First-principles data

When cupric oxide (CuO) (No. 129) is calculated with WC, the density of states within about 0.2 eV of the Fermi energy is 0.497 states/eV per atom and the average band velocity magnitude at EF is 4.776 10⁵ m/s. We ran DFT-PBE on HfSe₄Zr (No. 123) (remark: doubtful) and found that its density of states within about 0.2 eV of the Fermi energy is 0.336 states/eV per atom. When T′-La2CuO4 (I4/mmm) (+2.25% shear strain between [100] and [001]) is calculated with DFT-PBEsol (remark: doubtful), the density of states within about 0.2 eV of the Fermi energy is 0.132 states/eV per atom. When Al₂TiW (No. 47) (under +2.25% shear between [001] and [010]) is calculated with rev-vdW-DF2, the density of states within about 0.2 eV of the Fermi energy is 0.526 states/eV per atom and the average band velocity magnitude at EF is 4.150 10⁵ m/s. We ran DFT-PBE on CsCl-type YZn and found that its density of states within about 0.2 eV of the Fermi energy is 1.132 states/eV per atom and its average band velocity magnitude at EF is 2.947 10⁵ m/s. When a nanosheet of SeTeZr is calculated with DFT-PBEsol, the density of states within about 0.2 eV of the Fermi energy is 0.230 states/eV per atom. When Hf₃Si₄Zr (No. 47) is calculated with DFT-PBEsol, the density of states within about 0.2 eV of the Fermi energy is 0.440 states/eV per atom. We ran DFT-PBEsol on NaCl-type scandium monosulfide (under biaxial strain of +1.5% in the (110) plane) and found that its density of states within about 0.2 eV of the Fermi energy is 0.516 states/eV per atom, its average band velocity magnitude at EF is 7.299 10⁵ m/s, its total energy per atom referenced to zero strain is 4.214 meV atom⁻¹ and its average of the two in-plane principal stresses (tension taken as positive) is 2.773 GPa. When Si₄TaTi (No. 22) (uniaxial ε_[100] = +4.5%, ε⊥ = 0) is calculated with DFT-r2SCAN, the density of states within about 0.2 eV of the Fermi energy is 0.249 states/eV per atom, the total energy per atom referenced to zero strain is 31.45 meV atom⁻¹ and the applied uniaxial stress (σ > 0 for tension) is 14.84 GPa. When C₂SiTa (No. 186) is calculated with DFT-PBE, the density of states within about 0.2 eV of the Fermi energy is 0.331 states/eV per atom. Experimentally, Cu2MnSnS4 (I-42m) has an ordered moment of 4.28 μB (for Mn, at 2 K, by neutron diffraction, on a single crystal). We ran DFT (LDA) on stannite copper manganese tin sulfide and found that its density of states within about 0.2 eV of the Fermi energy is 0.206 states/eV per atom, its spin polarization around the Fermi energy is 27.77 % and its largest local spin magnetic moment μ_spin is 3.864 μ_B. We ran TPSS on Fe₂Mo₂NbSc (No. 44) (uniaxial ε_[010] = +1%, ε⊥ = 0) and found that its density of states within about 0.2 eV of the Fermi energy is 0.991 states/eV per atom. When Fe₂NiPt (No. 47) (at the lattice parameters of Fe₂PtPd) is calculated with PW91, the density of states within about 0.2 eV of the Fermi energy is 0.700 states/eV per atom, the average band velocity magnitude at EF is 4.103 10⁵ m/s, the spin polarization around the Fermi energy is -54.80 % and the largest local spin magnetic moment μ_spin is 2.905 μ_B. When a sheet of TaMoSe4 (+2% uniaxial strain in its plane, at right angles to a shortest lattice vector, other dimensions held) is calculated with LDA (VWN), the density of states within about 0.2 eV of the Fermi energy is 0.567 states/eV per atom. When C₂Mn₃Pr (No. 191) (at the lattice parameters of PrRu₃C₂) is calculated with DFT-PBE (remark: doubtful), the density of states within about 0.2 eV of the Fermi energy is 1.835 states/eV per atom. When a nanosheet of SSe₃SnV is calculated with DFT-PBE, the density of states within about 0.2 eV of the Fermi energy is 0.423 states/eV per atom, the spin polarization around the Fermi energy is 57.34 % and the largest local spin magnetic moment μ_spin is 1.161 μ_B.